Calculated properties

Within PET-OMat-S (machine-learned potential), HgMg2Te3 in P3m1 is found to have a shear modulus (Hill average) of 11.43 GPa, a Young's modulus (Hill average) of 30.85 GPa, an elastic constant C11 of 54.36 GPa, an elastic constant C12 of 27.24 GPa, an elastic constant C13 of 22.57 GPa and an elastic constant C33 of 53.43 GPa.
orthorhombic MnCs2Te2 in Ibam was studied in r2SCAN meta-GGA, where its lattice constant a equals 7.997 Å, its lattice constant b equals 15.43 Å, its lattice constant c equals 7.269 Å, its density equals 4.265 g/cm³ and its mean distance to the nearest neighbour equals 3.225 Å. Measurements on MnCs2Te2 (Ibam) find a = 7.963, b = 15.198, c = 7.139 Å (diffraction, on the paper's own axes).
Within DFT (PBE), Pt8Ge3Si5 in Pm (+0.5% biaxial strain in the (001) plane) is found to have a lattice constant a of 5.742 Å, a lattice constant b of 3.680 Å, a lattice constant c of 12.10 Å, a density of 12.46 g/cm³, a mean distance to the nearest neighbour of 2.452 Å and a shortest distance from Si to its first shell of neighbours of 2.411 Å.
A 2D slab of PtTe2 was studied in DFT (PBEsol), where its ionization energy equals 4.77 eV.